Simulation summary

## K2ScHBr6 in P-1
r2SCAN+rVV10 results
volume: 30.2 Å³/atom

## MnTcO4Br in C2/m
r2SCAN+U results
volume: 19.5 Å³/atom

## Sc5ZrIr4 in P4/mmm
r²SCAN results
volume: 18.0 Å³/atom

## ZrAuAl in Pnma
r²SCAN results
volume: 18.5 Å³/atom

## C15 NbBe2
r²SCAN results
volume: 11.6 Å³/atom

## TiBi4 in Ibam
r2SCAN+rVV10 results
volume: 28.5 Å³/atom

## C9H7CrO3 in P-1
r2SCAN+rVV10 results
volume: 10.3 Å³/atom
experiment: volume 11.06 Å³/atom (300 K, diffraction)

## Y2MnZnC in P4/mmm
r²SCAN results
volume: 19.1 Å³/atom

## CaNiGe3 in I4mm
r²SCAN results
volume: 18.1 Å³/atom

## MgInAl in C2/m
r²SCAN results
volume: 21.2 Å³/atom

## Nb2Fe5GaB2 in P4/mbm
r²SCAN results
volume: 11.2 Å³/atom

## NaNdSiS4 in P21/m
r²SCAN results
volume: 23.4 Å³/atom

## Am7O12 in R-3
r²SCAN results
volume: 14.9 Å³/atom

## LaY5Au6 in Cmmm
r²SCAN results
volume: 23.7 Å³/atom

## Mg4Zn3Sn in P4/mmm
r²SCAN results
volume: 18.9 Å³/atom

## ErRhSn in P-62m
r²SCAN results
volume: 20.4 Å³/atom
experiment: volume 20.32 Å³/atom (diffraction)

## RbNaPuS3 in P21/m
r2SCAN+rVV10 results
volume: 27.0 Å³/atom

## GdCo9Si4 in I4/mcm
r²SCAN results
volume: 12.1 Å³/atom

## Ag2IrO5 in C2/c
r²SCAN results
volume: 12.1 Å³/atom

## KInMo2O8 in Pnma
r²SCAN results
volume: 15.9 Å³/atom
experiment: volume 15.81 Å³/atom (diffraction)

## C24H30Co2N4O16 in P-1
r2SCAN+rVV10 results
volume: 8.9 Å³/atom

## Zr4C3As in P63/mmc
r²SCAN results
volume: 14.7 Å³/atom

## C7H5BF2O3 in P21/c
r2SCAN+rVV10 results
volume: 9.8 Å³/atom

## Sr3YAg4 in P4/mmm
r²SCAN results
volume: 28.0 Å³/atom

## SrCu2Sb2 in I4/mmm
r²SCAN results
volume: 23.0 Å³/atom

## Eu2CuS3 in Pnma
r²SCAN results
volume: 21.1 Å³/atom

## Ti2Ta3B6 in Cmmm
r²SCAN results
volume: 10.3 Å³/atom

## K2HgPaI6 in R3
r2SCAN+rVV10 results
volume: 48.4 Å³/atom

## Li6CuB4O10 in P1
r2SCAN+U results
volume: 9.2 Å³/atom
experiment: volume 9.40 Å³/atom (153 K, diffraction)

## Heusler Ni2NbAl
r²SCAN results
volume: 13.2 Å³/atom

## Y5PdTe4 in I4/m
r2SCAN+rVV10 results
volume: 28.3 Å³/atom

## TiV5(PO4)6 in P1
r2SCAN+U results
volume: 12.0 Å³/atom